Simulation summary

[r2SCAN+rVV10] BiCrCl6 [#5]: atomic volume = 26.6 Å³ per atom
[optPBE-vdW] CaPdCl4 [#140]: atomic volume = 23.9 Å³ per atom
[DFT-r2SCAN] Ta3W13 [Amm2], at 7.5 GPa: atomic volume = 15.9 Å³ per atom
[DFT-PBEsol] K2ZrPoO6 [#123], P4/mmm ordering, 33% unlike pairs: atomic volume = 14.4 Å³ per atom
[mBEEF] InMnVF6 [#149]: atomic volume = 17.1 Å³ per atom
[MACE-MPA-0 (machine-learned potential)] Ti4MoGa [P4/mcc]: atomic volume = 17.1 Å³ per atom
[MACE-MPA-0 (machine-learned potential)] CrIr2Zn [#123]: atomic volume = 13.7 Å³ per atom
[DFT-PBEsol] Sn6S5 [#12]: atomic volume = 23.6 Å³ per atom
[rVV10] PoSe2 [C2/m]: atomic volume = 29.8 Å³ per atom
[DFT-r2SCAN] BaCaCd2Bi4 [#74]: atomic volume = 32.3 Å³ per atom
[SCAN] alpha-AgAlO2, +1.5% uniaxial strain parallel to [11-20]: atomic volume = 11.0 Å³ per atom; vs expt.: unstrained AgAlO2 (P63/mmc): volume 11.09 Å³/atom (diffraction)
[DFT-r2SCAN] MnP-type PdSi [#62]: atomic volume = 14.8 Å³ per atom; vs expt.: volume 14.65 Å³/atom (diffraction)